## hexagonal close-packed Ni, strained +0.75% in shear between [0001] and [1-100]
rev-vdW-DF2 results
density of states within about 0.2 eV of the Fermi level: 2.051 states/eV per atom
mean Fermi velocity: 2.069 10⁵ m/s
spin polarisation near the Fermi level: -83.29 %
largest spin moment on one atom: 0.618 μB
energy relative to the unstrained cell: 0.114 meV/atom
shear stress: 0.439 GPa
observed: unstrained Ni (Fm-3m): ordered moment 0.6 μB (for Ni, reduced to saturation at 0 K)

## orthorhombic ordered Al0.5Ga0.5 (Amm2, no. 38)
PBEsol results
density of states within about 0.2 eV of the Fermi level: 0.368 states/eV per atom

## MnHfSb2 (P-3m1)
HSE12 results
density of states within about 0.2 eV of the Fermi level: 0.219 states/eV per atom
spin polarisation near the Fermi level: -26.72 %
shear modulus (Hill average): 38.47 GPa
Young's modulus (Hill average): 96.50 GPa
elastic constant C11: 103.9 GPa
elastic constant C12: 45.92 GPa

## TaRu8 (I4/mmm), +1% uniaxial strain along [001]
PBEsol results
density of states within about 0.2 eV of the Fermi level: 1.117 states/eV per atom
energy relative to the unstrained cell: 1.322 meV/atom
uniaxial stress, positive in tension: 3.114 GPa

## monoclinic BaTi2InO6 (Cm, no. 8), fixed BaTi2AlO6 cell
AM05 results
density of states within about 0.2 eV of the Fermi level: 0.284 states/eV per atom
spin polarisation near the Fermi level: 56.19 %
largest spin moment on one atom: 0.509 μB

## tetragonal LaCoAl6 (P4/mmm, no. 123), fixed LaCoGa6 cell
r2SCAN+SOC results
density of states within about 0.2 eV of the Fermi level: 0.383 states/eV per atom

## tetragonal ScPt6Cd (P4/mmm, no. 123)
r2SCAN+SOC results
density of states within about 0.2 eV of the Fermi level: 0.801 states/eV per atom

## orthorhombic Hf2WC2N (Imm2, no. 44)
r2SCAN+SOC results
density of states within about 0.2 eV of the Fermi level: 0.292 states/eV per atom

## epsilon-NbN, P = 1.5 GPa, initial space group P63/mmc
PBEsol results
density of states within about 0.2 eV of the Fermi level: 0.562 states/eV per atom

## RbCuCoTe2 (I-4m2)
MS-PBEl results
density of states within about 0.2 eV of the Fermi level: 0.345 states/eV per atom
spin polarisation near the Fermi level: -11.13 %
largest spin moment on one atom: 2.253 μB

## orthorhombic TaMoRuCo4Rh (Amm2, no. 38)
r2SCAN results
density of states within about 0.2 eV of the Fermi level: 0.720 states/eV per atom

## HfTiN2 (Pmmn)
MS2 results
density of states within about 0.2 eV of the Fermi level: 0.353 states/eV per atom

## trigonal NbPt2Se3Te3 (P3m1, no. 156)
HSE06+D3(BJ) results
density of states within about 0.2 eV of the Fermi level: 0.309 states/eV per atom

## monoclinic MoFe3B4 (Pm, no. 6)
PBEsol results
density of states within about 0.2 eV of the Fermi level: 0.668 states/eV per atom
spin polarisation near the Fermi level: -52.70 %
largest spin moment on one atom: 1.658 μB

## cubic LiMgPtPb (F-43m, no. 216)
r2SCAN results
density of states within about 0.2 eV of the Fermi level: 0.261 states/eV per atom
mean Fermi velocity: 9.887 10⁵ m/s
shear modulus (Hill average): 30.31 GPa
Young's modulus (Hill average): 80.87 GPa
elastic constant C11: 98.80 GPa
elastic constant C12: 72.52 GPa

## orthorhombic TiTaCo4Pt2 (Pmm2, no. 25)
r2SCAN results
remark: doubtful
density of states within about 0.2 eV of the Fermi level: 0.382 states/eV per atom
spin polarisation near the Fermi level: -85.65 %
largest spin moment on one atom: 1.408 μB
orbital moment of the most magnetic element: 0.033 μB